First-principles data

## rock-salt SrSe [Fm-3m]
PET-OMAD-S (machine-learned potential) results
longitudinal speed of sound in a polycrystal: 4.045 km/s
transverse speed of sound in a polycrystal: 2.396 km/s
elastic Debye temperature: 254.9 K

## hawleyite (cadmium sulphide)
PBE+D3 results
longitudinal speed of sound in a polycrystal: 4.167 km/s
transverse speed of sound in a polycrystal: 1.877 km/s
elastic Debye temperature: 214.4 K
measured: CdS (P63mc): longitudinal speed of sound = 4.5 km/s (single crystal, 300 K, piezoelectrically active mode), Debye temperature = 210 K (300 K); CdS (hexagonal, class 6mm, P63mc): transverse speed of sound = 1800 m/s (piezoelectrically stiffened shear mode v4D)

## Al3InN4 [P-43m]
DFT (PBE) results
longitudinal speed of sound in a polycrystal: 8.271 km/s
transverse speed of sound in a polycrystal: 4.677 km/s
elastic Debye temperature: 679.6 K

## In2Ga4PSbAs4 [Pm, #6]
SevenNet-l3i5 (machine-learned potential) results
longitudinal speed of sound in a polycrystal: 4.178 km/s
transverse speed of sound in a polycrystal: 2.310 km/s
elastic Debye temperature: 258.4 K

## gallium(III) arsenide
PET-OMat-S (machine-learned potential) results
longitudinal speed of sound in a polycrystal: 4.678 km/s
transverse speed of sound in a polycrystal: 2.766 km/s
elastic Debye temperature: 317.0 K
measured: longitudinal speed of sound = 5.09 km/s (298 K), transverse speed of sound = 3.35 km/s (single crystal, 300 K, piezoelectrically active shear mode), Debye temperature = 344 K (cubic)

## Hg3BiSbS2Cl8 [Cm]
rVV10 results
longitudinal speed of sound in a polycrystal: 2.887 km/s
transverse speed of sound in a polycrystal: 1.408 km/s
elastic Debye temperature: 156.5 K

## fcc lanthanum
MACE-MPA-0 (machine-learned potential) results
longitudinal speed of sound in a polycrystal: 2.688 km/s
transverse speed of sound in a polycrystal: 1.628 km/s
elastic Debye temperature: 161.0 K
measured: Debye temperature = 146 K (β, face-centered cubic); La (P63/mmc): transverse speed of sound = 1.5 km/s; La (hexagonal, P63/mmc): longitudinal speed of sound = 2770 m/s (293 K)

## rock-salt LiCl [Fm-3m]
DFT (PBE) results
longitudinal speed of sound in a polycrystal: 5.470 km/s
transverse speed of sound in a polycrystal: 3.193 km/s
elastic Debye temperature: 410.1 K
measured: longitudinal speed of sound = 5.26 km/s (298 K), transverse speed of sound = 3.058 km/s (298 K), Debye temperature = 422 K (calorimetric, low-temperature limit)

## Sn2GeSi21 [Cmm2, #35]
PET-MAD-S 1.6 (machine-learned potential) results
longitudinal speed of sound in a polycrystal: 6.810 km/s
transverse speed of sound in a polycrystal: 3.780 km/s
elastic Debye temperature: 443.7 K

## ordered Al0.5Ga0.5H3 [Imma, #74]
DFT (PBEsol) results
longitudinal speed of sound in a polycrystal: 6.362 km/s
transverse speed of sound in a polycrystal: 4.079 km/s
elastic Debye temperature: 585.2 K

## rock-salt AlAs [Fm-3m]
PET-OMat-S (machine-learned potential) results
longitudinal speed of sound in a polycrystal: 5.273 km/s
transverse speed of sound in a polycrystal: 2.942 km/s
elastic Debye temperature: 367.4 K
measured: AlAs (F-43m): longitudinal speed of sound = 5.7 km/s (approximate, derived from GaAs/AlAs superlattice line frequencies with elastic model, along growth axis, Raman folded acoustic phonons), Debye temperature = 416 K (single crystal)

## CuAg3Br4 [P-43m, #215]
GFN1-xTB (tight binding) results
longitudinal speed of sound in a polycrystal: 3.163 km/s
transverse speed of sound in a polycrystal: 1.146 km/s
elastic Debye temperature: 125.2 K

## gallium(III) phosphide
GFN1-xTB (tight binding) results
longitudinal speed of sound in a polycrystal: 5.661 km/s
transverse speed of sound in a polycrystal: 3.162 km/s
elastic Debye temperature: 370.9 K
measured: longitudinal speed of sound = 6.33 km/s, transverse speed of sound = 3.75 km/s, Debye temperature = 446 K (sphalerite)

## Ti4Pt4Sn3Pb [P-43m, #215]
DFT (PBEsol) results
longitudinal speed of sound in a polycrystal: 4.555 km/s
transverse speed of sound in a polycrystal: 2.297 km/s
elastic Debye temperature: 284.1 K

## CuGaAl [F-43m, #216]
PET-OMat-S (machine-learned potential) results
longitudinal speed of sound in a polycrystal: 4.800 km/s
transverse speed of sound in a polycrystal: 2.391 km/s
elastic Debye temperature: 316.3 K

## In4AsPSb2 [Pm, #6]
PET-OMat-S+D3(BJ) (machine-learned potential) results
longitudinal speed of sound in a polycrystal: 3.818 km/s
transverse speed of sound in a polycrystal: 2.079 km/s
elastic Debye temperature: 220.2 K